DFT results

Formula  Space group  Theory  Remark  ΔHf [eV per atom]  expt.
monoclinic MgPb2SnTe4  P2/m, no. 10  HSE  doubtful: it includes the strain energy of another functional's geometry  -0.53  -
orthorhombic digallium pentatelluride (Ga2Te5)  Cmc21, no. 36  r2SCAN+D3(BJ)  -  -0.28  -
trigonal InAl3P3Sb  P3m1, no. 156  SevenNet-0 (machine-learned potential)  -  -0.38  -
trigonal CaAl2Ge2O8  P-3, no. 147  SCAN  doubtful: it includes the strain energy of another functional's geometry  -2.70  -
TlTaF6  R-3m  SevenNet-l3i5 (machine-learned potential)  -  -3.04  -
monoclinic IBr3Cl4  Pm, no. 6  HSE06+D3(BJ)  -  -0.26  -
orthorhombic HfTiGe2O8  Pmmm, no. 47  GGA-PBEsol  -  -2.47  -
Ti2TaMo3  Cmm2  LDA  doubtful: it includes the strain energy of another functional's geometry  -0.04  -
orthorhombic CdZn2STe2  C222, no. 21  HSE  -  -0.49  -
cubic ScCo3C  Pm-3m, no. 221  LDA  -  -0.42  -
hexagonal AlNi2In  P63/mmc, no. 194  OFR2  -  -0.37  -
tetragonal KCl2  I4/mmm, no. 139  PBEsol+D3(BJ)  -  -1.67  -
hexagonal MnPtGa  -  PET-OMat-S (machine-learned potential)  -  -0.45  -
tetragonal Zn4La  I4/mmm, no. 139  vdW-DF-C09  -  -0.24  Zn4La (Cmcm): formation enthalpy -162 kJ/mol (powder, 298 K, solution calorimetry in liquid tin)
TaMoRuPt  Pmmm  WC  -  -0.37  -
Sr2AuSb  Fm-3m  r²SCAN  -  -1.07  -